Calculated properties

Q: What does HSE06@PBE give for hydrophilite (CaCl<sub>2</sub>) (+2.4% (010) biaxial strain)?
A: The calculated band gap is 6.81 eV.
When unstrained CaCl2 (Pnnm) is measured, the band gap is 10.5 eV (single crystal, XPS and quantum yield).

Q: What does DFT (PBEsol) give for hexagonal LiAg<sub>3</sub> (space group P6<sub>3</sub>/mmc, #194) (+1% (0001) biaxial strain)?
A: The lattice constant a is 5.689 Å, the lattice constant c is 4.629 Å, the density is 8.461 g/cm³, the mean distance to the nearest neighbour is 2.825 Å, the shortest distance from Li to its first shell of neighbours is 2.831 Å and the longest distance from Li to its first shell of neighbours is 2.845 Å.

Q: What does LAK give for hexagonal ZrN (space group P6<sub>3</sub>/mmc, #194) (input structure in space group P-3m1)?
A: The volume is 12.4 Å³/atom.
When ZrN (Fm-3m) is measured, the volume is 11.99 Å³/atom (diffraction).

Q: What does PBE+D3(BJ) give for Mo2Se3Te (space group P3m1) (+1.6% biaxial strain in the (0001) plane) (remark: doubtful)?
A: The static permittivity is 16.5.